Simulation summary

Calculations on CsCl-type MgLa with PBE0 yield a volume per atom of 32 A^3/atom. Experimentally, it has a volume of 31.05 Å³/atom (diffraction). With AM05, we obtain for chalcopyrite InAgS₂ an a of 5.816 angstrom and a c of 11.383 angstrom. In experiments on InAgS2 (I-42d), a = 5.836, c = 11.179 Å (chalcopyrite). With r2SCAN+rVV10, we obtain for rock-salt BaO in Fm-3m a highest zone-center phonon frequency with LO-TO splitting of 411 cm-1 and a LO(Γ) frequency of 411 cm-1. When it is measured, the zone-centre LO phonon is 425 cm⁻¹ (cubic). Calculations on Re2C in P63/mmc with LDA yield a C33 of 1022 GPa, a C44 of 278 GPa and a C66 of 271 GPa. With optB86b-vdW, we obtain for perovskite NiKF₃ in No. 221 a ΔH_f of -2.3 eV/atom. Calculations on trigonal CaO₂H₂ in No. 164 with rVV10 yield a C33 of 53.0 GPa, a C44 of 13.4 GPa and a C66 of 35.7 GPa. Experiment gives it a C33 of 32.6 GPa (portlandite), a C44 of 11.4 GPa (single crystal, Brillouin scattering) and a C66 of 31.55 GPa (portlandite). Calculations on tetragonal Cu₂Sc in No. 139 with vdW-DF3-opt2 yield a ΔH_f of -0.3 eV/atom. Calculations on tetragonal WNa₃O₄Cl in No. 129 with SCAN yield a ΔH_f of -2.3 eV/atom. With r2SCAN+U+rVV10 with independent particles and r2SCAN+U+rVV10's gap, at 589 nm, we obtain for CdCl2-type CoCl2 in R-3m (on the r2SCAN+U+rVV10 structure) a refractive index of 2.01 and a birefringence δ of 0.0844. As measured, it has a refractive index of 1.51 (at 630 nm). Calculations on OsSb2 in Pnnm with rVV10 yield a volume per atom of 23 A^3/atom. Experimentally, it has a volume of 21.26 Å³/atom (diffraction). Calculations on antifluorite Mg₂Ge with vdW-DF2 yield a v_L of 5.69 km/s, a transverse sound velocity v_t of 3.61 km/s and a Debye characteristic temperature of 417 K. In experiments on it, the Debye temperature is 492 K (single crystal, from elastic constants). Calculations on chalcopyrite FeAgSe₂ with r2SCAN0 (remark: in its own antiferromagnetic order) yield a magnetic moment per atom of 0.0 μB/atom. Calculations on rock-salt SrS with BEEF-vdW yield a theoretical bandgap energy of 2.8 eV. Experiment gives it a band gap of 4.1 eV (298 K). With PBEsol, we obtain for wurtzite CdS in No. 186 a highest zone-center phonon frequency with LO-TO splitting of 295 cm-1. As measured, it has a zone-centre LO phonon of 303.6 cm⁻¹ (wurtzite, single crystal, 77 K, A1, Raman scattering). With AM05, we obtain for spinel CdCr2O4 in Fd-3m a volume per atom of 11 A^3/atom. In the lab, it shows a volume of 11.34 Å³/atom (diffraction). Calculations on layered perovskite TiSr₂O₄ with HSEsol yield an a of 3.849 angstrom and a c of 12.436 angstrom. Experiment gives TiSr2O4 (I4/mmm) a = 3.884, c = 12.589 Å (295 K, powder XRD).